[DFT (PBEsol)] KTaF6 (R-3) (remark: without LO-TO splitting): highest zone-center phonon = 683 cm⁻¹
[PET-OMAD-S (machine-learned potential)] TiAu4 (I4/mmm, #139) (remark: without LO-TO splitting): highest zone-center phonon = 213 cm⁻¹
[r2SCAN meta-GGA] MnTa2O6 (C2/m, #12) (remark: without LO-TO splitting): highest zone-center phonon = 850 cm⁻¹
[PET-OMat-S (machine-learned potential)] NbRu2Pt (P4/mmm), +3.38% shear strain between [100] and [001] (remark: without LO-TO splitting): highest zone-center phonon = 211 cm⁻¹
[r2SCAN meta-GGA] LaCu2Al (R-3m) (remark: without LO-TO splitting): highest zone-center phonon = 320 cm⁻¹
[HSE06 hybrid DFT] hcp Ir, +3.6% biaxial strain in the (11-20) plane, other dimensions held (remark: without LO-TO splitting): highest zone-center phonon = 133 cm⁻¹
[SevenNet-l3i5 (machine-learned potential)] Ca2La4Sn2ON (I4/mmm, #139) (remark: without LO-TO splitting): highest zone-center phonon = 313 cm⁻¹
[HISS] PdNi2Al (P4/mmm, #123), -1% uniaxial strain along [001] (remark: without LO-TO splitting): highest zone-center phonon = 251 cm⁻¹
[EAM (force field)] Pd7Co (Fm-3m) (remark: without LO-TO splitting): highest zone-center phonon = 230 cm⁻¹
[r2SCAN meta-GGA] BaCaCdS3 (Cmcm, #63) (remark: without LO-TO splitting): highest zone-center phonon = 308 cm⁻¹
[SevenNet-0 (machine-learned potential)] Ca4Au4BiSb3 (P-43m, #215), on the lattice of Sr4Au4BiSb3 (remark: without LO-TO splitting): highest zone-center phonon = 131 cm⁻¹
[r2SCAN meta-GGA] Ti3CoRh2 (P4/mmm) (remark: doubtful; without LO-TO splitting): highest zone-center phonon = 290 cm⁻¹
[DFT (PBEsol)] CsPbO6I (P312, #149) (remark: without LO-TO splitting): highest zone-center phonon = 649 cm⁻¹
[DFT (PBEsol)] Cd4MgSe5 (I-4m2, #119), on the lattice of Cd4MgS5 (remark: without LO-TO splitting): highest zone-center phonon = 350 cm⁻¹
[PET-OMAD-S (machine-learned potential)] Ti8Mo2NiPt (I4/mmm, #139), +0.75% biaxial strain in the (100) plane (remark: without LO-TO splitting): highest zone-center phonon = 278 cm⁻¹
[DFT (PBEsol)] Si2CSn (Fmm2, #42), +3% biaxial strain in the (010) plane, other dimensions held (remark: without LO-TO splitting): highest zone-center phonon = 653 cm⁻¹
[rVV10] TiSe2 (P63mc, #186), +1.6% biaxial strain in the (0001) plane, other dimensions held (remark: without LO-TO splitting): highest zone-center phonon = 279 cm⁻¹
[HSE06 hybrid DFT] Al3B2As5 (Imm2), -3% biaxial strain in the (100) plane (remark: without LO-TO splitting): highest zone-center phonon = 677 cm⁻¹
[r2SCAN meta-GGA] hexagonal ZrO (P-62m), -0.8% uniaxial strain along [1-100] (remark: without LO-TO splitting): highest zone-center phonon = 535 cm⁻¹
[DFT (PBEsol)] Tl2BaSn2Te4 (C2/m), -3% uniaxial strain along [010] (remark: without LO-TO splitting): highest zone-center phonon = 148 cm⁻¹
[r2SCAN meta-GGA] beta-PbO2 (P42/mnm), -1.2% biaxial strain in the (100) plane (remark: without LO-TO splitting): highest zone-center phonon = 643 cm⁻¹; vs experiment: unstrained PbO2 (P42/mnm): highest zone-centre phonon = 653 cm⁻¹ (Raman)
[r2SCAN meta-GGA] FrAgS (Cmcm, #63) (remark: without LO-TO splitting): highest zone-center phonon = 346 cm⁻¹
[DFT (PBEsol)] LiCa4P3N6 (Im-3m, #229) (remark: without LO-TO splitting): highest zone-center phonon = 1160 cm⁻¹
[rVV10] Ta2MoSe4Te2 (P3m1, #156) (remark: without LO-TO splitting): highest zone-center phonon = 274 cm⁻¹
[r2SCAN+D4] CsKSe (R-3m, #166) (remark: without LO-TO splitting): highest zone-center phonon = 132 cm⁻¹
[r2SCAN meta-GGA] BeHgSn2As4 (I-42m, #121) (remark: without LO-TO splitting): highest zone-center phonon = 482 cm⁻¹
[r2SCAN meta-GGA] MgZn4Se4Te (Imm2, #44) (remark: without LO-TO splitting): highest zone-center phonon = 326 cm⁻¹
[PBEsol+U] BePbS2 (Pmc21, #26) (remark: without LO-TO splitting): highest zone-center phonon = 569 cm⁻¹
[PET-OMat-S (machine-learned potential)] Cu2HgGeS2Te2 (C2), -2% biaxial strain in the (010) plane (remark: without LO-TO splitting): highest zone-center phonon = 321 cm⁻¹
[PET-OMAD-S (machine-learned potential)] InGaSb2 (P3m1, #156) (remark: without LO-TO splitting): highest zone-center phonon = 197 cm⁻¹
[SevenNet-0 (machine-learned potential)] AuInSSe (I212121, #24) (remark: without LO-TO splitting): highest zone-center phonon = 267 cm⁻¹
[HSE06 hybrid DFT] LiThNSe (R-3m, #166), +6.75% shear strain between [11-20] and [1-100] (remark: without LO-TO splitting): highest zone-center phonon = 579 cm⁻¹